Formula, Space group, Case, Theory, Remark, Volume [Å³ per atom], lab value
Cs2InH5, "P4/mmm, #123", -, vdW-DF3-opt1, -, 20.9, -
Cu2TiN2, "P-3m1, #164", -, PBEsol, -, 9.9, -
ZrNbMo2Cr4C4, I4mm, at 7.5 GPa, PBEsol, -, 11.0, -
PO2, P21/c, -, rev-vdW-DF2, -, 12.8, -
Tl2RuCl2Br4, "C2/m, #12", under biaxial strain of -1.5% in the (010) plane, PBEsol, -, 26.6, -
Y2Sc2BiSe3, "Cmmm, #65", -, HSE06, -, 23.7, -
NbW2Ge2Si4, "Fmm2, #42", -0.75% strain applied along the [010] axis, PBEsol, -, 14.1, -
white tin (Sn), -, -1.2% strain applied along the [001] axis, PET-OMat-S (machine-learned potential), -, 28.2, "unstrained Sn (I41/amd): volume 27.06 Å³/atom (298 K, diffraction)"
gamma-MoC, P-6m2, -2% uniaxial strain along [1-100], MACE-MPA-0 (machine-learned potential), -, 10.2, -
C14H16Cl2N2O6, "P-1, #2", under biaxial strain of +1.2% in the (100) plane, rVV10, -, 9.6, "unstrained C14H16Cl2N2O6 (P-1): volume 9.91 Å³/atom (180 K, diffraction)"
VAu2, "Immm, #71", -, PET-OMat-S (machine-learned potential), not the ground state; doubtful: it relaxed to a cell whose proportions differ from the given one's by over 8%, 16.8, VAu2 (Cmcm): volume 15.93 Å³/atom (diffraction)
GeSe, "Pmma, #51", -, r2SCAN+rVV10, -, 28.9, GeSe (Pnma): volume 22.91 Å³/atom (diffraction)
Y4ZrN5, "I4/m, #87", -, HSE06, -, 13.8, -
Sr3Si2O7, "I4/mmm, #139", -, PBEsol, -, 11.0, -
In4AlAs5, "Cm, #8", -, MACE-MPA-0 (machine-learned potential), -, 28.3, -
rock-salt CrC, -, under biaxial strain of -3% in the (001) plane, MACE-MPA-0 (machine-learned potential), -, 7.9, -
Zr3Ru3Ge2Si, "P-62m, #189", -, r²SCAN, -, 16.2, -
Si5Ge4Sn, Imm2, -, r²SCAN, -, 22.4, -
La2TaNbO8, "C2, #5", under biaxial strain of +0.8% in the (100) plane, HSE06, -, 13.9, -
Co2InAg3Au4, "Amm2, #38", -, SevenNet-l3i5 (machine-learned potential), not the ground state, 17.1, -
Zr2NiS4, Cm, -3% uniaxial strain along [010], BEEF-vdW, -, 19.4, -
Y3InAlN5, R3m, -, PET-OMat-S (machine-learned potential), -, 13.1, -
Ag2NiSnS4, "I-4, #82", -, r²SCAN, -, 22.1, -
Ge6SSe3Te2, "P3m1, #156", under biaxial strain of +3% in the (0001) plane, HSE06, -, 24.7, -
Hf2Ru, "I4/mmm, #139", -, PET-OMAD-S (machine-learned potential), -, 18.1, -
Sn2Pb2SSe3, "P3m1, #156", -, HSE06, -, 34.4, -
Co6AgCu, C2/m, -, PBEsol, -, 11.3, -
Nb15Sn, "Pm-3m, #221", -, GFN1-xTB (tight binding), -, 18.7, -
Li2YScTe4, Imma, -, SevenNet-l3i5 (machine-learned potential), -, 27.5, -
Sc6Bi2SbTe3, "C2/m, #12", under biaxial strain of -3% in the (001) plane, PBEsol, -, 24.4, -
Mo5Ru, "C2/m, #12", -, PBEsol, -, 15.2, -
C23H11F5O2S2, P-1, at 0.5 GPa, HSE06+D3(BJ), doubtful: the cell isn't fully relaxed, 10.4, "C23H11F5O2S2 (P-1) at ambient pressure: volume 11.21 Å³/atom (293 K, diffraction)"